Calculated properties

When LuCrOS₂ in C2/m is calculated with r2SCAN, the energy above the ground-state hull is 53 meV per atom, the cohesive energy (E_coh) is 5.51 eV per atom and the density ρ is 6.65 g/cm3.
We ran r2SCAN + SOC on MnFeCoAl in F-43m and found that its spin contribution to the magnetization is 0.73 T. In experiments on MnFeCoAl (F-43m), the saturation moment per atom is 0.775 μB (5 K, SQUID magnetometry).
When Co₂NiInN in P4/mmm is calculated with r2SCAN, the principal component of the electric field gradient at the nitrogen site is 2.00 ×10²¹ V/m², the EFG asymmetry parameter η at the N site is 0.00, the N quadrupolar coupling magnitude is 0.988 MHz and the N NQR frequency ν_NQR (highest line) is 0.741 MHz.
We ran r2SCAN on Au₅AlBi in P4/mmm and found that its heat of formation is -0.05 eV per atom.
When Ag₂CuPt₂O₆ in C2/m is calculated with HSE06, the computed min. direct gap is 2.66 eV and the computed SOC-corrected band gap is 2.49 eV.
When YO₂ in P-1 is calculated with r2SCAN, the bulk modulus is 133 GPa.
When Sr2Pd21As6 in Fm-3m is calculated with r2SCAN, the Im ε_inter at ħω = 3 eV is 10 and the Im ε_inter at ħω = 5 eV is 5.1.
We ran r2SCAN on Nb₁₂AlSn₃ in Pmmm and found that its DOS at E_F with SOC is 1.40 per eV per atom.